First-principles data

Compound & Symmetry & Case & Functional & Remark & Result & experiment \\
\hline
LaO3Y & #156 & neutral vacant oxygen site (VO) (4-fold site), 30-atom supercell & LDA & - & average outward movement of the atoms coordinating the defect site 0.005 Å; maximum host-atom displacement 0.099 Å & - \\
BiKMg(100) slab & #129 & 9.7 Å thick film & r²SCAN & - & conduction band minimum below the vacuum level 2.63 eV & - \\
Li2Te & - & (111)-oriented film, approximately 11 Å thick, with In on the outermost Li sites & GGA-PBE & - & calculated energy band gap 1.66 eV & - \\
MoSi4W & - & (100)-oriented film, thickness ≈ 8 Å, indexed as {001} in the underlying tetragonal cell, Al substituted for the outermost Si & GGA-PBE & - & N(E) within ~0.2 eV of EF 0.776 states/eV per atom & - \\
corundum-type In2O3(0001) slab & #167 & 9.7 Å thick film & r²SCAN & doubtful: it includes the strain energy of another functional's geometry & surface formation energy 1.36 J m⁻² & - \\
Cd5S4Te & I-4m2 & - & Stillinger-Weber (force field) & - & mean atomic volume 26.5 Å^3/atom & - \\
Al2As2InP(010) slab & #8 & 4.1 Å thick film & HSE06@PBE & - & ionisation energy 5.99 eV & - \\
MoN3W2(11-20) slab & #187 & 8.5 Å thick film & GGA-PBEsol & - & calculated energy band gap 0.00 eV & - \\
orthorhombic CuO2Sr & - & - & WC & - & N(E) within ~0.2 eV of EF 0.174 states/eV per atom & - \\
Al2N3Y & #47 & - & PET-OMat-S (machine-learned potential) & - & ΔHf -1.10 eV/atom & - \\
Co3O6PdPt2 & #12 & - & LDA & - & mass per unit volume 10.82 g/cm³; ⟨dNN⟩ 1.895 Å; a 4.825 Å; lattice parameter b 8.358 Å; cell parameter along the c axis 6.074 Å; conventional unit-cell parameter β 105.4 ° & - \\
Ge3Pb(11-20) slab & #156 & 10.5 Å thick film & GGA-PBE & - & N(E) within ~0.2 eV of EF 0.309 states/eV per atom & - \\
In & I4/mmm & - & MACE-MPA-0 (machine-learned potential) & doubtful & mean atomic volume 27.2 Å^3/atom & volume = 26.02 Å³/atom (diffraction) \\
FeNi(100) slab & #5 & 6.0 Å thick film & GGA-PBEsol & - & calculated energy band gap 0.00 eV & - \\
ZnAl3C3 & R3m & neutral N interstitial, 28-atom cell, from the pure elements & GGA-PBEsol & - & defect formation enthalpy ΔHf -0.59 eV & - \\
GeSi5W3 & #8 & indium replacing silicon (InSi) (site 5 of 5), on 1 of 15 sublattice sites & PET-OMat-S (machine-learned potential) & - & substitutional energy 2.33 eV & - \\
MnP-type NiSi & - & - & WC & - & N(E) within ~0.2 eV of EF 0.244 states/eV per atom & - \\
HfPdBi & I4mm & (110) surface, 7.2 Å film & PET-OMat-S (machine-learned potential) & - & surface formation energy 0.90 J m⁻² & - \\
GaS & - & neutral sulfur antisite on the gallium site (SGa) in a sheet, 36-atom supercell & r2SCAN+rVV10 & - & maximum local spin moment 0.365 μB & - \\
Li2NbO6Ta & #146 & - & GGA-PBE & - & mean atomic volume 11.5 Å^3/atom & - \\
cubic CTa(001) slab & - & 8.9 Å thick film & WC & - & N(E) within ~0.2 eV of EF 0.317 states/eV per atom & - \\
TaSnSe4 & P2/m & sheet, 3 layers & LDA & - & N(E) within ~0.2 eV of EF 0.418 states/eV per atom & - \\
GeNiPdSi(010) slab & #31 & 5.7 Å thick film & r²SCAN & - & N(E) within ~0.2 eV of EF 0.487 states/eV per atom & - \\
vacancy-ordered double perovskite Rb2WCl6 & Fm-3m & neutral Rb vacancy, 36-atom cell, from the pure elements & GGA-PBEsol & - & defect formation enthalpy ΔHf 2.77 eV & - \\